Simulation summary

Ta3Nb5Pt2 (Amm2) by PET-MAD-S 1.6 (machine-learned potential) => transverse elastic wave velocity in the polycrystal 2.008 km/s, Debye characteristic temperature from elastic data 259.0 K
Zr3N2S (P63/mmc) by DFT (PBEsol) => compression modulus 219 GPa
ordered K0.5Na0.5PbBr3 (R3), +0.8% [1-100] uniaxial strain by BEEF-vdW => computed Eg (direct) 2.997 eV
ordered In0.75Al0.25P0.5Sb0.5 (Pmm2) by r2SCAN meta-GGA => density ρ 4.896 g/cm3, nearest-neighbor distance averaged over all atoms 2.615 angstrom, unit cell dimension a 4.314 angstrom, b-axis lattice constant 4.349 angstrom, c 12.24 angstrom, mean distance between the phosphorus site and the 4 closest atoms 2.564 angstrom
FeV2 (Cmcm) by r2SCAN meta-GGA => N(E) within ~0.2 eV of EF 0.821 states/eV per atom, Voigt–Reuss–Hill shear modulus 99.20 GPa, isotropic Young's modulus in the Voigt–Reuss–Hill (VRH) scheme 261.2 GPa, Poisson's ratio (Hill) 0.317, isotropic aggregate VP 7.120 km/s, transverse elastic wave velocity in the polycrystal 3.689 km/s
ZrY2P3 (I4/mmm), +0.5% equibiaxial strain in (001) by HSE06 hybrid DFT => computed E_gap 0.00 eV
V2SiSb3 (P-4m2) by SevenNet-l3i5 (machine-learned potential) => compression modulus 119 GPa
rhombohedral AlLaO3, +0.8% equibiaxial strain in (10-10) by DFT (PBEsol) (remark: without LO-TO splitting) => ω_max(Γ) 744 cm-1
InPd2Mn (Fm-3m), +0.75% equibiaxial strain in (001) by MACE-MPA-0 (machine-learned potential) => volume per atom 16.5 Å^3/atom
Pt3CoO6 (Cmmm), P = 2 GPa by DFT (PBEsol) (remark: not the ground state) => volume per atom 10.9 Å^3/atom
BiInK2I6 (R-3) by r2SCAN meta-GGA => formation enthalpy -1.13 eV atom⁻¹
Bi2CuAgBa2 (P-6m2) by DFT (PBEsol) => compression modulus 42 GPa
HfV2S4Se2 (P-3m1), on the lattice of TiV2S4Se2 by r2SCAN+rVV10 => lowest ω_opt(Γ) (< 0 if imaginary) 27.87 cm-1
Sr2GeO4 (I4/mmm), +1% equibiaxial strain in (001) by rigid-ion Morse (force field) => volume per atom 13.3 Å^3/atom
Ru2LaGeP (I4mm) by BLYP (remark: doubtful: it includes the strain energy of another functional's geometry) => formation enthalpy -0.76 eV atom⁻¹
CsRbCa2Bi2 (P4mm) by DFT (PBEsol) => Voigt–Reuss–Hill shear modulus 8.95 GPa, isotropic Young's modulus in the Voigt–Reuss–Hill (VRH) scheme 22.88 GPa, C11 35.13 GPa, C12 5.33 GPa, C13 11.81 GPa
AlInMg5 (P4/mmm) by DFT-LDA (remark: doubtful: the k-mesh, or the interpolation on it, may be too coarse) => N(E) within ~0.2 eV of EF 0.354 states/eV per atom
In3Sc2YN6 (P-3m1) by PET-OMat-S (machine-learned potential) => formation enthalpy -0.80 eV atom⁻¹
SnNa2MgS4 (I-4) by vdW-DF3-opt2 (remark: doubtful: it relaxed to a cell whose proportions differ from the given one's by over 8%) => electron effective mass 0.34 m_0
MgAgAs-type PtTiGe, P = 3 GPa by ωB97X => computed Eg (direct) 6.862 eV
ordered Mg0.5Cd0.5S (R3m), +0.75% equibiaxial strain in (0001) by DFT-LDA => E_strain 0.753 meV per atom, ⟨σ∥⟩ (tension positive) 0.803 GPa
B4N2PAs (P3m1), strained +0.75% in shear between [11-20] and [0001] by PET-MAD-S 1.6 (machine-learned potential) (remark: without LO-TO splitting) => ω_max(Γ) 1007 cm-1
alpha-CO by HSE06+D3 (remark: without LO-TO splitting) => ω_max(Γ) 2235 cm-1; vs experiment: highest zone-centre phonon = 2139 cm⁻¹ (Raman scattering)
Zr2HfN (C2) by PET-OMat-S (machine-learned potential) => transverse elastic wave velocity in the polycrystal 2.827 km/s, Debye characteristic temperature from elastic data 358.2 K